First-principles data

According to a learned potential, on a structure that the potential relaxed and DFT didn't, RbAgF4 (C2/m) has an equilibrium volume V0 from ML force field relaxation only (no DFT relaxation) of 18.47 Å³ per atom, a formation energy from a machine-learning potential on its own relaxed structure without DFT relaxation of -1.727 eV per atom and a ΔE_MLIP vs. competing phases (MLIP-relaxed, not DFT-relaxed) of 25 meV per atom.

At the a learned potential, on a structure that the potential relaxed and DFT didn't level, KNa2BiF6 (Pmn21) shows an equilibrium volume V0 from ML force field relaxation only (no DFT relaxation) of 13.47 Å³ per atom, a formation energy from a machine-learning potential on its own relaxed structure without DFT relaxation of -2.717 eV per atom and a ΔE_MLIP vs. competing phases (MLIP-relaxed, not DFT-relaxed) of 55 meV per atom.

At the a learned potential, on a structure that the potential relaxed and DFT didn't level, Li2Cu5Si3 (Amm2) shows an equilibrium volume V0 from ML force field relaxation only (no DFT relaxation) of 12.02 Å³ per atom, a formation energy from a machine-learning potential on its own relaxed structure without DFT relaxation of -0.072 eV per atom and a ΔE_MLIP vs. competing phases (MLIP-relaxed, not DFT-relaxed) of 89 meV per atom.

According to a learned potential, on a structure that the potential relaxed and DFT didn't, Y2Cu2As (Cmmm) has an equilibrium volume V0 from ML force field relaxation only (no DFT relaxation) of 19.48 Å³ per atom, a formation energy from a machine-learning potential on its own relaxed structure without DFT relaxation of -0.644 eV per atom and a ΔE_MLIP vs. competing phases (MLIP-relaxed, not DFT-relaxed) of 214 meV per atom.

At the a learned potential, on a structure that the potential relaxed and DFT didn't level, K2Cu2PdO4 (C2/m) shows an equilibrium volume V0 from ML force field relaxation only (no DFT relaxation) of 16.38 Å³ per atom, a formation energy from a machine-learning potential on its own relaxed structure without DFT relaxation of -0.948 eV per atom and a ΔE_MLIP vs. competing phases (MLIP-relaxed, not DFT-relaxed) of 78 meV per atom.

According to a learned potential, on a structure that the potential relaxed and DFT didn't, Mg2CoNiSi2 (Ama2) has an equilibrium volume V0 from ML force field relaxation only (no DFT relaxation) of 13.36 Å³ per atom, a formation energy from a machine-learning potential on its own relaxed structure without DFT relaxation of -0.365 eV per atom and a ΔE_MLIP vs. competing phases (MLIP-relaxed, not DFT-relaxed) of 45 meV per atom.

According to a learned potential, on a structure that the potential relaxed and DFT didn't, BaLaAlO4 (Cmcm) has an equilibrium volume V0 from ML force field relaxation only (no DFT relaxation) of 13.41 Å³ per atom, a formation energy from a machine-learning potential on its own relaxed structure without DFT relaxation of -3.462 eV per atom and a ΔE_MLIP vs. competing phases (MLIP-relaxed, not DFT-relaxed) of 78 meV per atom.

At the a learned potential, on a structure that the potential relaxed and DFT didn't level, Ru2MnPb (Fm-3m) shows an equilibrium volume V0 from ML force field relaxation only (no DFT relaxation) of 15.45 Å³ per atom, a formation energy from a machine-learning potential on its own relaxed structure without DFT relaxation of 0.161 eV per atom and a ΔE_MLIP vs. competing phases (MLIP-relaxed, not DFT-relaxed) of 188 meV per atom.

According to a learned potential, on a structure that the potential relaxed and DFT didn't, CsCo2NbO6 (P312) has an equilibrium volume V0 from ML force field relaxation only (no DFT relaxation) of 15.21 Å³ per atom, a formation energy from a machine-learning potential on its own relaxed structure without DFT relaxation of -1.947 eV per atom and a ΔE_MLIP vs. competing phases (MLIP-relaxed, not DFT-relaxed) of 80 meV per atom.

According to a learned potential, on a structure that the potential relaxed and DFT didn't, AlBO3 (C2/c) has an equilibrium volume V0 from ML force field relaxation only (no DFT relaxation) of 7.40 Å³ per atom, a formation energy from a machine-learning potential on its own relaxed structure without DFT relaxation of -3.081 eV per atom and a ΔE_MLIP vs. competing phases (MLIP-relaxed, not DFT-relaxed) of 40 meV per atom. In experiments on AlBO3 (R-3c), the volume is 7.91 Å³/atom (diffraction).

According to a learned potential, on a structure that the potential relaxed and DFT didn't, Li3AlGeO5 (Cm) has an equilibrium volume V0 from ML force field relaxation only (no DFT relaxation) of 7.97 Å³ per atom, a formation energy from a machine-learning potential on its own relaxed structure without DFT relaxation of -2.573 eV per atom and a ΔE_MLIP vs. competing phases (MLIP-relaxed, not DFT-relaxed) of 44 meV per atom.

At the a learned potential, on a structure that the potential relaxed and DFT didn't level, Li9Ge2 (P-1) shows an equilibrium volume V0 from ML force field relaxation only (no DFT relaxation) of 15.60 Å³ per atom, a formation energy from a machine-learning potential on its own relaxed structure without DFT relaxation of -0.287 eV per atom and a ΔE_MLIP vs. competing phases (MLIP-relaxed, not DFT-relaxed) of 18 meV per atom.